Computed values

1. Sc₆Sb₅Se (010) [C2/m], film thickness 18.3 Å: GGA-PBEsol E_vac − EF 4.22 eV
2. Hg2STe [P-4m2]: r2SCAN meta-GGA unit-cell edge length a 4.437 angstrom, cell length c 6.236 angstrom
3. Ir₄BiSb₃Se₄ [R3]: TASK median ħω of optical transitions 3.943 eV
4. CaHgI2 [R-3m], (11-20) surface, 19.7 Å film: GGA-PBEsol E_vac − E_VBM 5.41 eV
5. calcium manganese palladium arsenide (Ca₂MnPd₃As₄) [P4̄m2], Zr incorporated on the Ca sublattice, 1 of 8 replaced: GGA-PBEsol (remark: doubtful) cell spin magnetic moment 13.55 μB
6. VPt3Se5Te3 [P3m1]: rVV10 average DOS within approximately ±0.4 eV of the Fermi level 0.428 states/eV per atom, spin polarization near the Fermi level 46.85 %, maximum spin magnetic moment on a single atom 1.697 μB
7. strontium manganese iron oxide (Sr₂MnFeO₆) [P4/mmm], neutral Mn on the Fe site, vs. pure elements, 40 atoms/cell: GGA-PBEsol formation energy -1.08 eV
8. Co₂Pt₂Ni₃ intermetallic [C2/m], (100) surface, film thickness 12.0 Å: GGA-PBEsol E_vac − EF 4.79 eV
9. Hf₂ZnIn intermetallic [P4/mmm]: r2SCAN meta-GGA average DOS within approximately ±0.2 eV of the Fermi level 0.802 states/eV per atom
10. tetragonal germanium phosphide (110), film thickness 10.0 Å: HSE06 hybrid DFT calculated energy gap 0.00 eV; vs measured: bulk GeP (C2/m): band gap 0.9 eV
11. calcium tantalum oxide (CaTa₄O₁₁) [P6₃22], Hf incorporated on the Ta sublattice (site 2 of 2), 1 of 8 replaced: GGA-PBEsol ΔE_sub 1.09 eV
12. MoTe₂ (molybdenum ditelluride) [P6̄m2], nanosheet, 2-layer: DFT-LDA (remark: doubtful) conduction-band effective mass 0.54 m₀
13. yttrium cobalt antimonide (YCoSb₂) [P4/nmm], (100) surface, film thickness 8.5 Å: HSE06 hybrid DFT (remark: doubtful) E_vac − EF 3.84 eV
14. ordered Mg₀.₄Cd₀.₆Te [Cm], Mn incorporated on the Cd sublattice (site 1 of 3), 1 of 9 replaced: GGA-PBEsol cell spin magnetic moment 5.001 μB, maximum spin magnetic moment on a single atom 4.167 μB
15. antifluorite Li2S [Fm-3m], (110) surface, 16.0 Å film: MACE-MPA-0 (machine-learned potential) surface energy σ 0.49 J m-2
16. hexagonal Gd2O2S [P-3m1], (11-20) surface, 5.7 Å film: HSE06 hybrid DFT maximum spin magnetic moment on a single atom 6.934 μB